Calculated properties

PBEsol gives SrCaNI in P6_3mc, #186 (remark: without LO-TO splitting) a highest phonon wavenumber at q = 0 (without LO–TO splitting) of 438 1/cm.
PET-OMat-S (machine-learned potential) predicts that SrEuPt2Ge6 in Amm2, #38 (remark: without LO-TO splitting) has a highest phonon wavenumber at q = 0 (without LO–TO splitting) of 240 1/cm.
HSE06 gives rock-salt InAs in Fm-3m (+2% biaxial strain in the (001) plane, other dimensions held) (remark: without LO-TO splitting) a highest phonon wavenumber at q = 0 (without LO–TO splitting) of 118 1/cm. Experimentally, unstrained InAs (zinc blende, F-43m) has a highest zone-centre phonon of 218.7 cm⁻¹ (300 K, micro-Raman backscattering).
r2SCAN predicts that Zr2NiZn in P4/mmm, #123 (remark: without LO-TO splitting) has a highest phonon wavenumber at q = 0 (without LO–TO splitting) of 209 1/cm.
PBEsol gives LaCuPdAu in Pmmm, #47 (remark: without LO-TO splitting) a highest phonon wavenumber at q = 0 (without LO–TO splitting) of 148 1/cm.
PBEsol predicts that SrHfV2O8 in C2/m, #12 (+0.75% uniaxial strain along [001]) (remark: without LO-TO splitting) has a highest phonon wavenumber at q = 0 (without LO–TO splitting) of 960 1/cm.
PET-OMat-S (machine-learned potential) gives Mo2Cr3Fe in R-3m (remark: without LO-TO splitting) a highest phonon wavenumber at q = 0 (without LO–TO splitting) of 374 1/cm.
r2SCAN+D3(BJ)-ATM gives aluminum tetraoxycarbide in Cmc2_1, #36 (+0.5% biaxial strain in the (001) plane) (remark: without LO-TO splitting) a highest phonon wavenumber at q = 0 (without LO–TO splitting) of 919 1/cm.
PET-MAD-S 1.6 (machine-learned potential) gives SrPt2Al in R-3m, #166 (remark: without LO-TO splitting) a highest phonon wavenumber at q = 0 (without LO–TO splitting) of 325 1/cm.
PET-OMat-S (machine-learned potential) gives LaCo2SnSi in I4mm, #107 (on the lattice of LaCo2SiGe) (remark: without LO-TO splitting) a highest phonon wavenumber at q = 0 (without LO–TO splitting) of 415 1/cm.
PBEsol gives kesterite-type CZTS (-4.5% uniaxial strain along [001]) (remark: without LO-TO splitting) a highest phonon wavenumber at q = 0 (without LO–TO splitting) of 340 1/cm. Measurements on unstrained Cu2ZnSnS4 (I-4) find a highest zone-centre phonon of 352 cm⁻¹ (single crystal, polarised Raman scattering).
HSE06 predicts that NiCuIn4 in P4/mmm, #123 (remark: without LO-TO splitting) has a highest phonon wavenumber at q = 0 (without LO–TO splitting) of 186 1/cm.
HSE06 gives In3C2 in R-3m, #166 (remark: without LO-TO splitting) a highest phonon wavenumber at q = 0 (without LO–TO splitting) of 410 1/cm.
r2SCAN gives ordered Ga0.5Al0.5As0.5Sb0.5 in Pmm2, #25 (remark: without LO-TO splitting) a highest phonon wavenumber at q = 0 (without LO–TO splitting) of 349 1/cm.
rVV10 gives Mo3SSe4Te in Cm, #8 (remark: without LO-TO splitting) a highest phonon wavenumber at q = 0 (without LO–TO splitting) of 372 1/cm.
r2SCAN predicts that Hg7S6Se in R3m, #160 (remark: without LO-TO splitting) has a highest phonon wavenumber at q = 0 (without LO–TO splitting) of 280 1/cm.
r2SCAN+D3(BJ) predicts that As4O7 in P-1, #2 (remark: without LO-TO splitting) has a highest phonon wavenumber at q = 0 (without LO–TO splitting) of 845 1/cm.
vdW-DF3-opt1 predicts that TiMnRhSn in F-43m, #216 (remark: without LO-TO splitting) has a highest phonon wavenumber at q = 0 (without LO–TO splitting) of 241 1/cm.
PET-OMAD-S (machine-learned potential) gives Ca4CdTe5 in I4/mmm, #139 (remark: without LO-TO splitting) a highest phonon wavenumber at q = 0 (without LO–TO splitting) of 184 1/cm.
MACE-MPA-0 (machine-learned potential) gives Heusler YPd2Sn (remark: without LO-TO splitting) a highest phonon wavenumber at q = 0 (without LO–TO splitting) of 164 1/cm.
r2SCAN+D3(BJ)-ATM gives Zr2TiS3H3I3 in Cm, #8 (remark: without LO-TO splitting) a highest phonon wavenumber at q = 0 (without LO–TO splitting) of 1165 1/cm.
r2SCAN predicts that Sr2OS in R-3m, #166 (remark: without LO-TO splitting) has a highest phonon wavenumber at q = 0 (without LO–TO splitting) of 328 1/cm.
rVV10 predicts that HfTi2S2Se4 in P3m1, #156 (remark: without LO-TO splitting) has a highest phonon wavenumber at q = 0 (without LO–TO splitting) of 321 1/cm.
r2SCAN predicts that Sc2Zr2FeRuCo2 in I4mm, #107 (-1.2% biaxial strain in the (001) plane) (remark: without LO-TO splitting) has a highest phonon wavenumber at q = 0 (without LO–TO splitting) of 307 1/cm.
MACE-MPA-0 (machine-learned potential) gives ordered Sr0.8Ba0.2Te in I4/mmm, #139 (remark: without LO-TO splitting) a highest phonon wavenumber at q = 0 (without LO–TO splitting) of 134 1/cm.
PBEsol predicts that In2GaB6 in R-3m, #166 (remark: without LO-TO splitting) has a highest phonon wavenumber at q = 0 (without LO–TO splitting) of 771 1/cm.
PBEsol gives Ga2NSb in Pmc21 (-1.2% uniaxial strain along [100]) (remark: without LO-TO splitting) a highest phonon wavenumber at q = 0 (without LO–TO splitting) of 553 1/cm.
HSE06 gives Ba2RuInO6 in Fm-3m, #225 (+1.5% biaxial strain in the (111) plane) (remark: not the ground state; without LO-TO splitting) a highest phonon wavenumber at q = 0 (without LO–TO splitting) of 762 1/cm.
PBEsol predicts that CuAl2-type AgIn2 (remark: without LO-TO splitting) has a highest phonon wavenumber at q = 0 (without LO–TO splitting) of 172 1/cm.
rVV10 gives CaBi2O4 in R-3m, #166 (remark: without LO-TO splitting) a highest phonon wavenumber at q = 0 (without LO–TO splitting) of 637 1/cm.
PBEsol predicts that Hf2ZrVN2 in Pm (remark: without LO-TO splitting) has a highest phonon wavenumber at q = 0 (without LO–TO splitting) of 571 1/cm.
HSE06 gives ScCdPd4 in F-43m (remark: without LO-TO splitting) a highest phonon wavenumber at q = 0 (without LO–TO splitting) of 314 1/cm.